[GAM] LaOScTe2 [P4/nmm] (remark: doubtful: it includes the strain energy of another functional's geometry): formation energy = -1.6 eV/atom
[r2SCAN] InAuZrCl6 [P3m1] (remark: doubtful: the cell and its end members may not have kept one structure): mixing energy relative to In2ZrCl6 and Au2ZrCl6 in the P-3m1 structure = -1.220 meV per atom
[BEEF-vdW] Au2Hg2S5Sc2Te [P1]: theoretical bandgap energy = 1.5 eV
[r2SCAN] KSe8 [I-4m2]: mass per unit volume = 3.506 g cm⁻³, ⟨d_NN⟩ = 2.350 Å, lattice parameter along the a axis = 7.569 Å, lattice constant c = 11.09 Å, mean shortest distance from Se to any other atom = 2.211 Å
[HSEsol] Mg3O4Zn [C2/m], -0.75% isotropic strain within the (100) plane: theoretical bandgap energy = 5.1 eV
[r2SCAN] Au2BiIn [Pm], external pressure of 8 GPa: near-Fermi-level density of states (DOS, window half-width ≈ 0.2 eV) = 0.358 states/eV per atom, Fermi velocity averaged over the Fermi surface = 10.31 10⁵ m/s
[SevenNet-0 (machine-learned potential)] PSeV [Immm], in the unit cell of NbPSe (remark: without LO-TO splitting): highest phonon wavenumber at q = 0 (without LO–TO splitting) = 469 1/cm
[LDA] 3R-tungsten(IV) selenide: mean atomic volume = 20 Å^3/atom [measured: WSe2 (P63/mmc): volume = 20.26 Å³/atom (diffraction)]
[PBEsol] Au2In2La [I4/mmm]: elastic stiffness coefficient c33 = 129.7 GPa, elastic stiffness coefficient c44 = 27.97 GPa, unscreened plasma energy averaged over polarisation directions = 5.170 eV, ab-plane unscreened plasma frequency = 5.623 eV, Drude ħω_p (c-axis component) = 4.119 eV, mean ρ_0 × λ over crystal directions = 13.43 10⁻¹⁶ Ω m²
[r2SCAN] AuHf4N2S [P-6m2]: mean atomic volume = 15 Å^3/atom
[r²SCAN+SOC] Ta2Ti2CN [P3m1]: mean atomic volume = 13 Å^3/atom
[vdW-DF] Ca4SSe7Si2 [Pm], +1.6% isotropic strain within the (100) plane: mean atomic volume = 28 Å^3/atom
[PET-OMat-S (machine-learned potential)] HfN6Ta2Zr3 [P-6m2]: lowest optical phonon frequency at Γ (imaginary shown as negative) = 63.17 1/cm
[optB88-vdW] BaMnSb [P4/nmm] (remark: not the ground state): mean atomic volume = 29 Å^3/atom
[HSE06] GeHf3O8 [C2/m]: theoretical direct band gap = 4.076 eV
[PBEsol] Ba2O6PbPt2Sr [Cm]: theoretical direct band gap = 0.925 eV
[HLE16] BrH4IRb6 [C2/m]: theoretical direct band gap = 4.817 eV
[r²SCAN+D3(BJ)] beryllium selenide [P-3m1]: mean atomic volume = 18 Å^3/atom
[r2SCAN] Br2F2PdRb2 [Pmm2]: static dielectric constant ε_0 = 5
[r2SCAN] BaCaGa4O8 [Imm2], external pressure of 5 GPa: static dielectric constant ε_0 = 10
[PET-OMat-S (machine-learned potential)] CdMgPd4Pt4 [C2/m]: polycrystalline shear modulus in the Voigt-Reuss-Hill approximation = 53.23 GPa, E_VRH = 144.4 GPa, highest Gamma-point phonon wavenumber of the calculated cell = 295.3 1/cm, Hill-averaged Poisson ratio = 0.356, speed of sound (longitudinal, polycrystalline) = 4.123 km s⁻¹, shear sound speed (polycrystalline) = 1.949 km s⁻¹
[PBEsol] rubidium zinc chloride [I4/mmm]: B_0 = 22 GPa
[OFR2] IrRh3 [Pmmm]: near-Fermi-level density of states (DOS, window half-width ≈ 0.2 eV) = 1.209 states/eV per atom, Fermi velocity averaged over the Fermi surface = 4.437 10⁵ m/s
[r2SCAN] Co2NbSi2Ta [P-4m2], +1.5% isotropic strain within the (001) plane: lowest optical phonon frequency at Γ (imaginary shown as negative) = 145.8 1/cm, relative permittivity ε_r (electronic contribution, averaged over directions) = 19.33, polarization-averaged long-wavelength refractive index = 4.396